DFT results

According to DFT (PBEsol), N substituting for C in C [I41/amd] (under -1% of biaxial strain in the (001) plane, 1 in 32) has a lattice constant a of 2.490 Å, a lattice constant c of 3.581 Å, a mean distance from the doped site to its 4 nearest neighbours of 1.574 Å and a change in volume per atom of 0.415 %.
According to PBE+D3(BJ), HfNbS4 [P-3m1] has a lattice constant a of 3.470 Å and a lattice constant c of 11.48 Å.
According to DFT (PBE), ordered SrHf₀.₅Ti₀.₅O₃ [I4/m] has a lattice constant a of 5.660 Å and a lattice constant c of 8.116 Å.
At the DFT (PBE) level, Mg2Ir4GaSb [R-3m] shows a lattice constant a of 4.428 Å and a lattice constant c of 21.70 Å.
At the DFT (PBEsol) level, ordered Ta₀.₅Nb₀.₅N [Imm2] shows a lattice constant a of 2.886 Å, a lattice constant b of 2.888 Å, a lattice constant c of 10.22 Å, a density of 11.77 g/cm³, a mean distance to the nearest neighbour of 2.206 Å and a shortest distance between two atoms of 2.199 Å.
According to DFT (PBEsol), TiGeN₂O [Cm] has a lattice constant a of 5.421 Å, a lattice constant b of 9.918 Å, a lattice constant c of 5.330 Å and a β of the conventional cell of 98.84 °.
At the DFT (PBE) level, a Hf-for-W substitution in TaWN₂ [Pmm2] (under +1% of biaxial strain in the (010) plane ({11-20} on the underlying hexagonal axes), 12.5% Hf) shows a lattice constant a of 2.912 Å, a lattice constant b of 2.922 Å, a lattice constant c of 5.091 Å, a mean distance from the doped site to its 6 nearest neighbours of 2.262 Å and a change in volume per atom of 0.520 %.
At the r2SCAN meta-GGA level, palladium shows a lattice constant a of 3.907 Å, a density of 11.85 g/cm³, a mean distance to the nearest neighbour of 2.763 Å and a mean distance from Pd to its 12 nearest neighbours of 2.763 Å. Experimentally, Pd (Fm-3m) has a = 3.89 Å (fcc) and a density of 12 g/cm³ (cubic, 293 K).
At the DFT (PBEsol) level, Pt substituting for Ru in SiRu [P4/mmm] (under -0.8% of biaxial strain in the (001) plane, 1 in 16) shows a lattice constant a of 2.886 Å, a lattice constant c of 2.950 Å, a mean distance from the doped site to its 8 nearest neighbours of 2.571 Å and a change in volume per atom of 0.850 %.
According to r2SCAN meta-GGA, Bi substituting for Nb (site 1 of 3) in TaNb5N6 [R32] (5% Bi) has a lattice constant a of 5.132 Å, a lattice constant c of 17.41 Å, a mean distance from the doped site to its 6 nearest neighbours of 2.434 Å and a change in volume per atom of 1.643 %.
At the DFT (PBEsol) level, La2GaAl2As [Imm2] shows a lattice constant a of 4.329 Å, a lattice constant b of 4.342 Å and a lattice constant c of 14.70 Å.
At the DFT (PBE) level, ordered LiGa₀.₅Al₀.₅Te₂ [I4̄] shows a lattice constant a of 6.410 Å and a lattice constant c of 11.95 Å.
At the DFT (PBEsol) level, In₃NAs₂ [Imm2] shows a lattice constant a of 4.025 Å, a lattice constant b of 12.23 Å, a lattice constant c of 5.656 Å, a density of 6.063 g/cm³, a mean distance to the nearest neighbour of 2.329 Å and a shortest distance between two atoms of 2.165 Å.
At the DFT (PBEsol) level, LaRu₂Al₂B [P4/mmm] shows a lattice constant a of 4.185 Å and a lattice constant c of 5.623 Å. When LaRu2Al2B (P4/mmm) is measured, a = 4.21, c = 5.661 Å (295 K, diffraction).
According to r2SCAN meta-GGA, TiW2NbSi4 [Pmm2] has a lattice constant a of 3.119 Å, a lattice constant b of 7.945 Å and a lattice constant c of 4.817 Å.
According to r2SCAN meta-GGA, B6N5P [R3] has a lattice constant a of 4.629 Å and a lattice constant c of 13.29 Å.
At the r2SCAN meta-GGA level, MoSiC₂ [P3m1] shows a lattice constant a of 3.107 Å and a lattice constant c of 10.98 Å.
At the DFT (PBE) level, a Cd-for-Al substitution (site 2 of 2) in ordered In₀.₅Ga₀.₅AlO₃ [R3] (1 in 8) shows a lattice constant a of 5.121 Å, a lattice constant c of 13.91 Å, a mean distance from the doped site to its 6 nearest neighbours of 2.243 Å and a change in volume per atom of 3.986 %.
At the DFT-LDA level, Se substituting for Br in Cs4Cl3Br [Pmmm] (1 in 4) shows a lattice constant a of 3.997 Å, a lattice constant b of 5.708 Å, a lattice constant c of 11.41 Å, a mean distance from the doped site to its 8 nearest neighbours of 3.531 Å and a change in volume per atom of 0.046 %.
According to DFT-LDA, LaPdGa₃ [I4̄m2] has a lattice constant a of 4.227 Å, a lattice constant c of 10.47 Å, a density of 8.069 g/cm³, a mean distance to the nearest neighbour of 2.647 Å and a shortest distance between two atoms of 2.477 Å.
At the r2SCAN meta-GGA level, Pb₃SSeTe [P3m1] shows a lattice constant a of 4.404 Å and a lattice constant c of 10.78 Å.
According to DFT (PBE), a Bi-for-Sn substitution in Cu₂HgSnS₄ [I4̄2m] (1 in 4) has a lattice constant a of 5.656 Å, a lattice constant c of 11.16 Å, a mean distance from the doped site to its 4 nearest neighbours of 2.669 Å and a change in volume per atom of 1.437 %.
According to DFT (PBEsol), a Si-for-P substitution in Al₂NP [P3m1] (1 in 9) has a lattice constant a of 3.429 Å, a lattice constant c of 5.869 Å, a mean distance from the doped site to its 4 nearest neighbours of 2.350 Å and a change in volume per atom of 0.002 %.
According to DFT (PBEsol), Al2CS [R-3m] has a lattice constant a of 3.189 Å and a lattice constant c of 16.38 Å.